The (110) surface of MnZn [Pm-3m] (4.2 Å film) was studied in DFT-PBEsol, where its near-Fermi-level density of states (DOS, window half-width ≈ 0.2 eV) equals 1.371 states/eV per atom and its max. atomic spin moment m_s equals 3.002 μB.
The (010) surface of In2AlP2As [Cm] (6.2 Å film) was studied in DFT-r2SCAN, where its calculated bandgap equals 0.90 eV.
Within DFT-PBE, a V_Ga× center in InGaSb2 (indium gallium antimonide) [Cm] (36 atoms per supercell) is found to have a near-Fermi-level density of states (DOS, window half-width ≈ 0.4 eV) of 0.380 states/eV per atom.
Pb3S2Se [Immm] was studied in DFT-PBEsol (remark: doubtful: the gap is so narrow that the bands may be inverted), where its orientationally averaged effective hole mass (harmonic average) equals 0.092 m_0.
Within PBE+D3(BJ), Hg2GeO4 [Fddd] (remark: doubtful) is found to have a lattice constant a of 6.668 Å, a b-axis lattice constant of 10.80 Å and a c of 11.68 Å. In the lab, it shows a = 6.603, b = 10.596, c = 11.485 Å (on the paper's own axes).
Within PBE+D2, a sheet of NiClBr [R3m] (number of layers: 2) is found to have a net magnetization of 0.67 μB per atom.
Within DFT-PBEsol, the (1 0 0) face of MnVSi2 (manganese vanadium silicide) [P21] (film thickness 4.6 Å) is found to have a conduction band minimum below the vacuum level of 4.60 eV.
Within DFT-PBEsol, Ni2GeSi [Pmn21] is found to have a bulk modulus of 168 GPa.
Within DFT-PBEsol, Zr5Ge3 (zirconium germanide) [P63/mcm] is found to have a near-Fermi-level density of states (DOS, window half-width ≈ 0.4 eV) of 0.506 states/eV per atom.
Within DFT-PBEsol, the (1 1 0) face of CuAu-type NaBi (film thickness 19.2 Å) is found to have a near-Fermi-level density of states (DOS, window half-width ≈ 0.2 eV) of 0.485 states/eV per atom.
The (100) surface of LiAgSe [P21] (4.1 Å film) was studied in DFT-PBEsol, where its E_surf equals 0.40 J/m2.
Within DFT-PBE, NaLiTaNbO6 [R3] is found to have an effective mass of electrons of 1.41 m_0.
The (11-20) face of InGa2SbAs2 [P3m1] (film thickness 6.4 Å) was studied in DFT-PBE, where its average nearest-neighbor distance equals 2.541 Å, its film thickness t from the outermost nuclear positions equals 4.965 Å and its minimum atomic pair distance r_min equals 2.451 Å.
Within DFT-PBEsol, Cu2InGaW4O16 [C2] is found to have a volume per atom of 11.1 Å^3/atom.
Within DFT-PBEsol, the (11-20) face of MgZn3O4 (magnesium zinc oxide) [P3m1] (film thickness 6.5 Å) is found to have an E_surf of 1.13 J/m2.
Pd6Pt2GeSi7 [Pm] was studied in DFT-PBEsol, where its E_f equals -0.64 eV atom⁻¹.
A neutral Si-on-Hf antisite in HfTiSi4 [Amm2] (30-atom cell, from the pure elements) was studied in DFT-PBE, where its defect formation energy equals 3.97 eV.
A V_Ni× center in W2Ni3Si (tungsten nickel silicide) [P63/mmc] (36 atoms per supercell) was studied in DFT-PBE, where its mean outward displacement of first-shell atoms from the defect site equals -0.090 Å and its maximum host-atom displacement Δr_max equals 0.125 Å.
wurtzite SiGe [P63mc] was studied in DFT-PBE, where its volume per atom equals 22.1 Å^3/atom.
Within DFT-PBE, a V_S× center (next to 2 Hf and 1 Ta) in HfTaS2Se2 [Pm] (supercell size: 24 atoms, reference: pure elements) (remark: doubtful: it includes the strain energy of another functional's geometry) is found to have a defect formation energy of 3.55 eV.
Within DFT-PBEsol, the (010) surface of SiGe2N4 [P21/m] (4.5 Å film) is found to have an average nearest-neighbor distance of 1.745 Å, a film thickness t from the outermost nuclear positions of 3.762 Å and a minimum atomic pair distance r_min of 1.630 Å.
The (11-20) face of LiAgCl2 (lithium silver chloride) [R3m] (film thickness 4.0 Å) was studied in DFT-HSE06, where its calculated direct gap E_g,dir equals 4.757 eV.
The (11-20) face of Sr-Ag-Au-Bi compound Sr2AgAuBi2 [P-6m2] (film thickness 4.9 Å) was studied in HSE06+D3(BJ), where its ionisation energy equals 4.08 eV.
Within DFT-PBE, a V_Hf× center in WHfS2Te2 [P-6m2] (24 atoms per supercell) (remark: doubtful) is found to have a near-Fermi-level density of states (DOS, window half-width ≈ 0.4 eV) of 0.340 states/eV per atom.
Within DFT-r2SCAN, the (1 0 0) face of RuGeS [Pmn21] (film thickness 7.4 Å) is found to have an ionisation energy of 4.57 eV.
Within HSE06@PBE, Mg3ZnCd2Te6 [Cm] is found to have a calculated bandgap of 2.16 eV.
Within DFT-PBE, a neutral O interstitial in Tl [P63/mmc] (under -1% of biaxial strain in the (0001) plane, 36-atom cell) is found to have a near-Fermi-level density of states (DOS, window half-width ≈ 0.4 eV) of 0.473 states/eV per atom.
Within DFT-r2SCAN, the (110) surface of rock-salt LiCl [Fm-3m] (7.2 Å film) is found to have an average nearest-neighbor distance of 2.392 Å, a film thickness t from the outermost nuclear positions of 5.560 Å and a minimum atomic pair distance r_min of 2.365 Å.
The (0 0 1) face of GeO2 [I41/amd] (film thickness 13.7 Å) was studied in DFT-r2SCAN, where its conduction band minimum below the vacuum level equals 6.51 eV.
WCr2Si6 [C222] was studied in DFT-PBEsol, where its G_Hill equals 160.6 GPa, its modulus of elasticity (Hill average) equals 386.4 GPa, its Poisson's ratio (Voigt–Reuss–Hill average) equals 0.203, its longitudinal sound speed in the polycrystalline material equals 7.921 km s⁻¹ and its isotropic aggregate V_S equals 4.835 km s⁻¹.
A sheet of Sb2Se2Te [R-3m] (2 layers) was studied in r²SCAN+D3(BJ), where its average nearest-neighbor distance equals 2.871 Å, its vertical distance between the top and bottom atoms equals 16.97 Å and its average layer spacing d_avg equals 9.848 Å.
Within DFT-PBE, a (001) film of Li-Ag compound LiAg (around 9 angstroms thick, outermost silver swapped out for cadmium) is found to have an average nearest-neighbor distance of 2.785 Å, a vertical distance between the top and bottom atoms of 7.943 Å and a nearest-neighbour separation between a substitutional atom and the host film of 2.847 Å.